First-principles data

crystal	symmetry	case	functional	remark	result	experiment
CsSnGaF6	P1	-2.4% uniaxial strain along [001]	DFT (LDA)	-	V/N 16.6 Å^3/atom	-
Al4N3P	P3m1	at 6 GPa	DFT (r2SCAN)	-	volumetric strain -3.482 %	-
HfAgSn	P63mc	-	hybrid DFT (HSE06)	doubtful: the k-mesh, or the interpolation on it, may be too coarse	average DOS within approximately ±0.2 eV of the Fermi level 0.357 states/eV per atom	-
ZnSnBi2	I-42d	-	DFT (r2SCAN)	-	V/N 34.7 Å^3/atom	-
AuAlF6	R-3	on the lattice of CuAlF6	DFT (r2SCAN)	-	mean nearest-neighbour distance 1.824 angstrom; Au-site bond length averaged over the 6 nearest neighbours 2.099 angstrom	-
α-N	Pa-3	at 3 GPa	HSE06+D3	-	computed minimum direct band gap 9.070 eV	N2 (Pa-3): optical gap = 8.5 eV (film, 6 K, VUV absorption)
La2Lu4CuAg	I4mm	-	DFT (PBEsol)	-	enthalpy of formation -0.05 eV/atom	-
HfZrGe2Sb2	Imma	-	PET-OMAD-S (machine-learned potential)	-	enthalpy of formation -0.63 eV/atom	-
A15 Nb3Au	-	+1% biaxial strain in the (110) plane	r2SCAN+SOC	-	V/N 17.9 Å^3/atom	unstrained Nb3Au (Pm-3n): volume = 17.56 Å³/atom (diffraction)
VP4	C2/c	-	hybrid DFT (HSE06)	-	V/N 15.3 Å^3/atom	-
InGa2P3	Cmc21	-	DFT (r2SCAN)	-	lattice constant a 3.939 angstrom; length of lattice vector b 20.56 angstrom; c lattice constant 6.508 angstrom; mass density 4.375 g cm⁻³; mean nearest-neighbour distance 2.389 angstrom; mean P–neighbor distance (4 nearest neighbors) 2.428 angstrom	-
K4Ba4AsP3	P-43m	-	DFT (r2SCAN)	-	V/N 37.8 Å^3/atom	-
Nb3VNi8	Immm	-	PET-OMat-S (machine-learned potential)	-	compression modulus 194 GPa	-
MgTa3B8	P6/mmm	-	PET-OMat-S (machine-learned potential)	without LO-TO splitting	highest-frequency Γ mode without LO–TO splitting 826 cm-1	-
B5P2As2Sb	R3m	-	PBE0	-	computed minimum direct band gap 3.201 eV	-
In3Ga2AlN6	Pmm2	-	DFT (r2SCAN)	-	harmonic mean of the directional hole effective masses 0.296 mₑ	-
BaIrF6	R-3m	-0.75% biaxial strain in the (11-20) plane	SevenNet-l3i5 (machine-learned potential)	-	V/N 15.4 Å^3/atom	unstrained BaIrF6 (R-3): volume = 14.38 Å³/atom (293 K, diffraction)
LaHgO6I	P312	-	rVV10	-	computed minimum direct band gap 1.442 eV	-
Pd2NiSn	Fm-3m	-	DFT (PBEsol)	-	average DOS within approximately ±0.2 eV of the Fermi level 0.570 states/eV per atom; ⟨v_F⟩ 6.032 10⁵ m/s	-
Ni2CuSn	I4/mmm	-	PBEsol+DMFT	-	computed band gap 0.00 eV	-
V2Pt2S6TeSe	Cm	-	rVV10	-	V/N 20.2 Å^3/atom	-
Heusler NbCo2Al	Fm-3m	+0.8% biaxial strain in the (001) plane	DFT (PBEsol)	-	computed band gap 0.00 eV	-
NiO2F2	P-1	+2.4% uniaxial strain along [010]	vdW-DF	-	V/N 12.2 Å^3/atom	-
AuCuF6	R-3	-	DFT (LDA)	doubtful: it includes the strain energy of another functional's geometry	enthalpy of formation -1.33 eV/atom	-